With MACE-MPA-0 (machine-learned potential), we obtain for Sc2InGaO6 (R3) an elastic modulus C$_{44}$ of 70.76 GPa, a Voigt-Reuss-Hill Poisson ratio ν$_{VRH}$ of 0.309, a polycrystalline longitudinal sound velocity of 7.109 km s⁻¹, a transverse elastic wave velocity in the polycrystal of 3.734 km s⁻¹ and a Debye temperature from elastic wave velocities of 545.9 K.
Calculations on InAgO (P4/mmm) with MACE-MPA-0 (machine-learned potential) yield an elastic modulus C$_{44}$ of 1.28 GPa.
Calculations on tetragonal InGaSe$_2$ (P4/mmm) with PET-MAD-S 1.6 (machine-learned potential) yield an elastic modulus C$_{44}$ of 21.01 GPa.
Calculations on hexagonal Lu$_5$Sn$_3$ (P6$_3$/mcm) with GGA-PBEsol yield an elastic modulus C$_{44}$ of 47.44 GPa, a Voigt-Reuss-Hill Poisson ratio ν$_{VRH}$ of 0.219, a polycrystalline longitudinal sound velocity of 3.755 km s⁻¹, a transverse elastic wave velocity in the polycrystal of 2.254 km s⁻¹ and a Debye temperature from elastic wave velocities of 252.6 K.
Calculations on rhombohedral HfSn$_3$Se$_8$ (R-3m) with MACE-MPA-0 (machine-learned potential) yield an elastic modulus C$_{44}$ of 14.37 GPa, a Voigt-Reuss-Hill Poisson ratio ν$_{VRH}$ of 0.258, a polycrystalline longitudinal sound velocity of 2.958 km s⁻¹, a transverse elastic wave velocity in the polycrystal of 1.690 km s⁻¹ and a Debye temperature from elastic wave velocities of 183.9 K.
Calculations on MgHg2Zn3Se6 (P31m) with PET-OMat-S+D3(BJ) (machine-learned potential) yield an elastic modulus C$_{44}$ of 16.81 GPa, a Voigt-Reuss-Hill Poisson ratio ν$_{VRH}$ of 0.341, a polycrystalline longitudinal sound velocity of 3.634 km s⁻¹, a transverse elastic wave velocity in the polycrystal of 1.784 km s⁻¹ and a Debye temperature from elastic wave velocities of 203.1 K.
With PET-OMat-S (machine-learned potential), we obtain for WMoN2 (P63/mmc) an elastic modulus C$_{44}$ of 208.1 GPa, a Voigt-Reuss-Hill Poisson ratio ν$_{VRH}$ of 0.275, a polycrystalline longitudinal sound velocity of 7.167 km s⁻¹, a transverse elastic wave velocity in the polycrystal of 3.995 km s⁻¹ and a Debye temperature from elastic wave velocities of 611.3 K.
Calculations on Al2NAs (P-4m2) with PET-OMAD-S (machine-learned potential) yield an elastic modulus C$_{44}$ of 64.17 GPa, a Voigt-Reuss-Hill Poisson ratio ν$_{VRH}$ of 0.293, an estimated Vickers hardness (empirical correlation) of 8.215 GPa, a polycrystalline longitudinal sound velocity of 7.012 km s⁻¹, a transverse elastic wave velocity in the polycrystal of 3.792 km s⁻¹ and a Debye temperature from elastic wave velocities of 503.4 K.
Calculations on trigonal Co$_2$CuAl$_2$ (P3m1) with MACE-MPA-0 (machine-learned potential) yield an elastic modulus C$_{44}$ of 41.73 GPa, a Voigt-Reuss-Hill Poisson ratio ν$_{VRH}$ of 0.328, a polycrystalline longitudinal sound velocity of 5.690 km s⁻¹, a transverse elastic wave velocity in the polycrystal of 2.876 km s⁻¹ and a Debye temperature from elastic wave velocities of 404.5 K.
With MACE-MPA-0 (machine-learned potential), we obtain for tetragonal HgCdSTe (P-4m2) an elastic modulus C$_{44}$ of 18.16 GPa, a Voigt-Reuss-Hill Poisson ratio ν$_{VRH}$ of 0.345, a polycrystalline longitudinal sound velocity of 2.983 km s⁻¹, a transverse elastic wave velocity in the polycrystal of 1.449 km s⁻¹ and a Debye temperature from elastic wave velocities of 153.4 K.
Calculations on rock-salt ZrN (Fm-3m) with revPBE yield an elastic modulus C$_{44}$ of 115.4 GPa, a Voigt-Reuss-Hill Poisson ratio ν$_{VRH}$ of 0.251, a polycrystalline longitudinal sound velocity of 7.806 km s⁻¹, a transverse elastic wave velocity in the polycrystal of 4.503 km s⁻¹ and a Debye temperature from elastic wave velocities of 645.5 K. Experiment gives ZrN (Fm-3m) a C44 of 138 GPa (295 K, neutron scattering), a Poisson's ratio of 0.22 (sound velocity) and a Debye temperature of 515 K (calorimetric).
With PET-OMat-S (machine-learned potential), we obtain for hexagonal InGa$_2$P$_3$ (P6$_3$mc) an elastic modulus C$_{44}$ of 34.11 GPa, a Voigt-Reuss-Hill Poisson ratio ν$_{VRH}$ of 0.254, an estimated Vickers hardness (empirical correlation) of 5.973 GPa, a polycrystalline longitudinal sound velocity of 5.324 km s⁻¹, a transverse elastic wave velocity in the polycrystal of 3.058 km s⁻¹ and a Debye temperature from elastic wave velocities of 357.0 K.
Calculations on trigonal Fe$_3$Co$_4$Ni$_2$Sn$_3$ (P-3m1) with PET-OMat-S (machine-learned potential) yield an elastic modulus C$_{44}$ of 23.04 GPa, a Voigt-Reuss-Hill Poisson ratio ν$_{VRH}$ of 0.424, a polycrystalline longitudinal sound velocity of 4.467 km s⁻¹, a transverse elastic wave velocity in the polycrystal of 1.622 km s⁻¹ and a Debye temperature from elastic wave velocities of 230.5 K.
With optB88-vdW, we obtain for cubic La$_2$CdS$_4$ (Fd-3m) an elastic modulus C$_{44}$ of 20.78 GPa, a Voigt-Reuss-Hill Poisson ratio ν$_{VRH}$ of 0.355, a polycrystalline longitudinal sound velocity of 4.338 km s⁻¹, a transverse elastic wave velocity in the polycrystal of 2.055 km s⁻¹ and a Debye temperature from elastic wave velocities of 223.1 K.
With GGA-PBEsol, we obtain for purple plague (AuAl2) (Fm-3m) an elastic modulus C$_{44}$ of 53.22 GPa, a Voigt-Reuss-Hill Poisson ratio ν$_{VRH}$ of 0.338, a polycrystalline longitudinal sound velocity of 4.716 km s⁻¹, a transverse elastic wave velocity in the polycrystal of 2.333 km s⁻¹ and a Debye temperature from elastic wave velocities of 297.5 K. In experiments on AuAl2 (Fm-3m), the Debye temperature is 297 K (CaF2 type, calorimetric, from 1.4-4.2 K heat capacity, low-temperature calorimetry).
Calculations on trigonal Na$_3$LiS$_4$ (P-3m1) with SevenNet-l3i5+D3(BJ) (machine-learned potential) yield an elastic modulus C$_{44}$ of 10.75 GPa, a Voigt-Reuss-Hill Poisson ratio ν$_{VRH}$ of 0.328, a polycrystalline longitudinal sound velocity of 4.606 km s⁻¹, a transverse elastic wave velocity in the polycrystal of 2.330 km s⁻¹ and a Debye temperature from elastic wave velocities of 289.4 K.
With MACE-MPA-0 (machine-learned potential), we obtain for tetragonal FeAl$_2$ (I4/mmm) (constrained to the RuAl$_2$ lattice) an elastic modulus C$_{44}$ of 98.62 GPa, a Voigt-Reuss-Hill Poisson ratio ν$_{VRH}$ of 0.155, a polycrystalline longitudinal sound velocity of 5.657 km s⁻¹, a transverse elastic wave velocity in the polycrystal of 3.614 km s⁻¹ and a Debye temperature from elastic wave velocities of 493.1 K.
Calculations on TiAlO3 (R32) with SevenNet-0 (machine-learned potential) yield an elastic modulus C$_{44}$ of 97.56 GPa.
Calculations on trigonal Hf$_4$Al$_2$CN (P-3m1) with SevenNet-l3i5 (machine-learned potential) yield an elastic modulus C$_{44}$ of 69.54 GPa, a Voigt-Reuss-Hill Poisson ratio ν$_{VRH}$ of 0.308, a polycrystalline longitudinal sound velocity of 4.728 km s⁻¹, a transverse elastic wave velocity in the polycrystal of 2.492 km s⁻¹ and a Debye temperature from elastic wave velocities of 326.0 K.
Calculations on LaPd2Si (R-3m) with PET-OMat-S (machine-learned potential) yield an elastic modulus C$_{44}$ of 11.40 GPa, a Voigt-Reuss-Hill Poisson ratio ν$_{VRH}$ of 0.400, a polycrystalline longitudinal sound velocity of 3.940 km s⁻¹, a transverse elastic wave velocity in the polycrystal of 1.611 km s⁻¹ and a Debye temperature from elastic wave velocities of 198.8 K.
Calculations on Mo (Im-3m) with GGA-PBE yield an elastic modulus C$_{44}$ of 99.84 GPa, a Voigt-Reuss-Hill Poisson ratio ν$_{VRH}$ of 0.304, a polycrystalline longitudinal sound velocity of 6.437 km s⁻¹, a transverse elastic wave velocity in the polycrystal of 3.413 km s⁻¹ and a Debye temperature from elastic wave velocities of 452.5 K. As measured, it has a C44 of 110 GPa (bcc, single crystal, 298 K), a Poisson's ratio of 0.32 (isotropic), a longitudinal speed of sound of 6.25 km/s (polycrystal, 295 K), a transverse speed of sound of 3500 m/s (polycrystal) and a Debye temperature of 450 K (low-temperature value).
Calculations on rhombohedral W$_3$Fe (R-3m) with PET-OMat-S (machine-learned potential) yield an elastic modulus C$_{44}$ of 110.8 GPa, a Voigt-Reuss-Hill Poisson ratio ν$_{VRH}$ of 0.320, a polycrystalline longitudinal sound velocity of 5.107 km s⁻¹, a transverse elastic wave velocity in the polycrystal of 2.627 km s⁻¹ and a Debye temperature from elastic wave velocities of 353.7 K.
Calculations on trigonal LaSc$_2$N$_3$ (P-3m1) with PET-OMat-S (machine-learned potential) yield an elastic modulus C$_{44}$ of 104.0 GPa.
With WC, we obtain for rock-salt ScS (Fm-3m) an elastic modulus C$_{44}$ of 35.96 GPa, a Voigt-Reuss-Hill Poisson ratio ν$_{VRH}$ of 0.270, a polycrystalline longitudinal sound velocity of 7.135 km s⁻¹, a transverse elastic wave velocity in the polycrystal of 4.003 km s⁻¹ and a Debye temperature from elastic wave velocities of 514.5 K.
Calculations on Bi2RuFeO6 (R3) with SevenNet-0 (machine-learned potential) yield an elastic modulus C$_{44}$ of 30.63 GPa, a Voigt-Reuss-Hill Poisson ratio ν$_{VRH}$ of 0.356, a polycrystalline longitudinal sound velocity of 3.778 km s⁻¹, a transverse elastic wave velocity in the polycrystal of 1.788 km s⁻¹ and a Debye temperature from elastic wave velocities of 253.8 K.
Calculations on tetragonal RuNiCu (I4mm) with MACE-MPA-0 (machine-learned potential) yield an elastic modulus C$_{44}$ of 114.8 GPa, a Voigt-Reuss-Hill Poisson ratio ν$_{VRH}$ of 0.314, a polycrystalline longitudinal sound velocity of 5.477 km s⁻¹, a transverse elastic wave velocity in the polycrystal of 2.850 km s⁻¹ and a Debye temperature from elastic wave velocities of 411.6 K.
With PET-OMat-S+D3(BJ) (machine-learned potential), we obtain for trigonal MgSnN$_2$ (P3m1) (constrained to the MgGeN$_2$ lattice) an elastic modulus C$_{44}$ of 30.34 GPa.
With MACE-MPA-0 (machine-learned potential), we obtain for calcite-type GaBO$_3$ (R-3c) an elastic modulus C$_{44}$ of 73.67 GPa, a Voigt-Reuss-Hill Poisson ratio ν$_{VRH}$ of 0.273, a polycrystalline longitudinal sound velocity of 8.150 km s⁻¹, a transverse elastic wave velocity in the polycrystal of 4.553 km s⁻¹ and a Debye temperature from elastic wave velocities of 726.3 K.
With GGA-PBE, we obtain for rock-salt HfN an elastic modulus C$_{44}$ of 119.0 GPa, a Voigt-Reuss-Hill Poisson ratio ν$_{VRH}$ of 0.255, a polycrystalline longitudinal sound velocity of 5.937 km s⁻¹, a transverse elastic wave velocity in the polycrystal of 3.406 km s⁻¹ and a Debye temperature from elastic wave velocities of 495.2 K. In the lab, it shows a C44 of 150 GPa (rock salt), a Poisson's ratio of 0.25 (cubic) and a Debye temperature of 421 K (B1, calorimetric, computed per mole of metal atoms, not per mole of all atoms, low-temperature specific heat).
Calculations on rhombohedral HgZnSe$_2$ (R3m) with MACE-MPA-0+D3(BJ) (machine-learned potential) yield an elastic modulus C$_{44}$ of 12.96 GPa, a Voigt-Reuss-Hill Poisson ratio ν$_{VRH}$ of 0.369, a polycrystalline longitudinal sound velocity of 3.297 km s⁻¹, a transverse elastic wave velocity in the polycrystal of 1.504 km s⁻¹ and a Debye temperature from elastic wave velocities of 170.3 K.
Calculations on cubic Mg$_3$Ag$_2$Se$_4$ (P-43m) with PBE+D3(BJ) yield an elastic modulus C$_{44}$ of 2.19 GPa, a Voigt-Reuss-Hill Poisson ratio ν$_{VRH}$ of 0.458, a polycrystalline longitudinal sound velocity of 3.527 km s⁻¹, a transverse elastic wave velocity in the polycrystal of 0.977 km s⁻¹ and a Debye temperature from elastic wave velocities of 112.6 K.
With PET-OMAD-S (machine-learned potential), we obtain for trigonal Al$_3$PAsSb (P3m1) an elastic modulus C$_{44}$ of 30.11 GPa, a Voigt-Reuss-Hill Poisson ratio ν$_{VRH}$ of 0.280, an estimated Vickers hardness (empirical correlation) of 4.936 GPa, a polycrystalline longitudinal sound velocity of 5.476 km s⁻¹, a transverse elastic wave velocity in the polycrystal of 3.026 km s⁻¹ and a Debye temperature from elastic wave velocities of 348.4 K.